First-principles data

[SevenNet-0 (machine-learned potential)] orthorhombic Co6Ni3Cu [No. 38]: heat of formation = 0.05 eV per atom
[LDA] triclinic Li6TaNbO8 [No. 2] (remark: doubtful: it includes the strain energy of another functional's geometry): heat of formation = -2.70 eV per atom
[vdW-DF-cx] MoPt5Cu4 [P4/mmm] (remark: doubtful: it includes the strain energy of another functional's geometry): heat of formation = -0.17 eV per atom
[r2SCAN] monoclinic Cd3ZnS3Se [No. 8]: heat of formation = -0.82 eV per atom
[MACE-MPA-0 (machine-learned potential)] Co4PtNi2 [R3m]: heat of formation = 0.05 eV per atom
[PBEsol] rhombohedral Ca4Pt2Pd [No. 166]: heat of formation = -0.73 eV per atom
[optB88-vdW] PdBr3 [C2/m]: heat of formation = -0.58 eV per atom
[MACE-MPA-0+D3(BJ) (machine-learned potential)] orthorhombic LaSe2 [No. 71]: heat of formation = -1.76 eV per atom
[PBEsol] monoclinic CoCu3Ni [No. 8]: heat of formation = 0.11 eV per atom
[optB88-vdW] triclinic RuPt5Ag4Cu4 [No. 1] (remark: doubtful: it includes the strain energy of another functional's geometry): heat of formation = 0.07 eV per atom
[PBEsol] eulytite-type Bi4Ge3O12: heat of formation = -1.53 eV per atom
[r2SCAN+D4] stibnite (Sb2S3) (remark: doubtful: it includes the strain energy of another functional's geometry): heat of formation = -0.37 eV per atom [measured: formation enthalpy -151.7 kJ/mol (298 K, EMF of concentration cells)]